Computed values

SnSi₂O₆ (C2, no. 5) was studied in DFT-PBEsol, where its volume equals 14.1 Å³/atom.
Within DFT-r2SCAN, ordered Ba₀.₂Sr₀.₈ (R-3m, no. 166) is found to have a volume of 58.4 Å³/atom.
SnPbSSe (R3m, no. 160) was studied in PET-OMat-S (machine-learned potential), where its volume equals 27.5 Å³/atom.
Within DFT-PBE, SnPtS (P2₁3, no. 198) is found to have a volume of 20.0 Å³/atom.
Al₄As₂PSb (Pm, no. 6) was studied in SCAN, where its volume equals 23.7 Å³/atom.
Within DFT-PBEsol, ordered Sn₀.₇₅Ge₀.₂₅O₂ (I-42m, no. 121) is found to have a volume of 10.8 Å³/atom.
Within DFT-PBEsol, Ga₂InAl₃As₆ (P1, no. 1) is found to have a volume of 23.6 Å³/atom.
Experiment gives TaCuS3 (Pnma) a volume of 19.80 Å³/atom (diffraction). TaCuS₃ (Pnma, no. 62) was studied in SevenNet-0 (machine-learned potential), where its volume equals 20.2 Å³/atom.